Within SevenNet-l3i5 (machine-learned potential), La3Si2 (P4/mbm, tetragonal) (ε_biax = -0.8% in the (001) plane) is found to have an energy relative to the unstrained cell of 1.042 meV/atom and a mean in-plane stress, positive in tension of -0.748 GPa.

2H-stannic sulfide (ε_biax = +1.6% in the (0001) plane) was studied in PBE+D3(BJ), where its lowest optical phonon at the zone centre (negative if imaginary) equals 194.0 cm⁻¹ and its mean electronic relative permittivity equals 8.360. Measurements on unstrained SnS2 (P-3m1) find an electronic permittivity of 5.7 (along c).

Within rigid-ion Morse (force field), ordered Mg0.75Zn0.25O (P4/mmm, tetragonal) (under an applied pressure of 10 GPa) (remark: without LO-TO splitting) is found to have a highest zone-center phonon of 704 cm-1.

Cs2LiLuCl6 (R-3m, rhombohedral) was studied in CHGNet 0.3.0+D3(BJ) (machine-learned potential), where its volume equals 28.3 Å³/atom.

Within PW91, ordered InP0.8As0.2 (I-4m2, tetragonal) (ε_biax = +1.5% in the (001) plane) (remark: doubtful: the gap is so narrow that the bands may be crossed or inverted) is found to have a calculated band gap of 0.02 eV.

Within optB88-vdW, ZrSiC2 (P63mc) (-1% biaxial strain in the (0001) plane) is found to have a volume of 13.2 Å³/atom.

MgSnO2 (P3m1, trigonal) was studied in SevenNet-0 (machine-learned potential), where its volume equals 17.2 Å³/atom.

Within HSE06+D3(BJ), wurtzite aluminium arsenide (at the lattice parameters of GaAs) is found to have a calculated band gap of 2.39 eV. As measured, unstrained AlAs (cubic, F-43m) has a band gap of 2.16 eV (indirect).

Within RPBE, rock-salt vanadium(III) nitride is found to have a density of states within about 0.2 eV of the Fermi level of 0.870 states/eV per atom and a mean Fermi velocity of 4.184 10⁵ m/s.

Within PBE, rutile titanium(IV) oxide is found to have a formation energy of -3.02 eV/atom. In the lab, it shows a formation enthalpy of -944 kJ/mol (rutile, 298 K).

Within PET-OMat-S (machine-learned potential), Sr3HfMn2O9 (P4mm, tetragonal) (ε_biax = -1.5% in the (001) plane) is found to have a volume of 12.4 Å³/atom.

Within PBE, ordered Sn0.75Ge0.25 (P-4m2, tetragonal) (ε_biax = -2.4% in the (001) plane) is found to have a lowest optical phonon at the zone centre (negative if imaginary) of 40.26 cm⁻¹.

Within LDA, BiSbSe3 (R3m, rhombohedral) is found to have a volume of 26.1 Å³/atom.

Ga3P2Sb (P3m1) was studied in LDA (remark: doubtful), where its elastic constant C44 equals 37.33 GPa, its Poisson's ratio (Hill average) equals 0.256, its Vickers hardness (empirical estimate) equals 6.451 GPa, its longitudinal speed of sound in a polycrystal equals 5.159 km/s, its transverse speed of sound in a polycrystal equals 2.955 km/s and its elastic Debye temperature equals 347.6 K.

Within PET-MAD-S 1.6 (machine-learned potential), LiPd2Cd (Fm-3m, cubic) is found to have a lowest optical phonon at the zone centre (negative if imaginary) of 129.9 cm⁻¹.

O1-nickel(IV) oxide (ε_biax = +1.5% in the (0001) plane) was studied in PBE+D3(BJ), where its energy relative to the unstrained cell equals 5.103 meV/atom and its mean in-plane stress, positive in tension equals 5.537 GPa.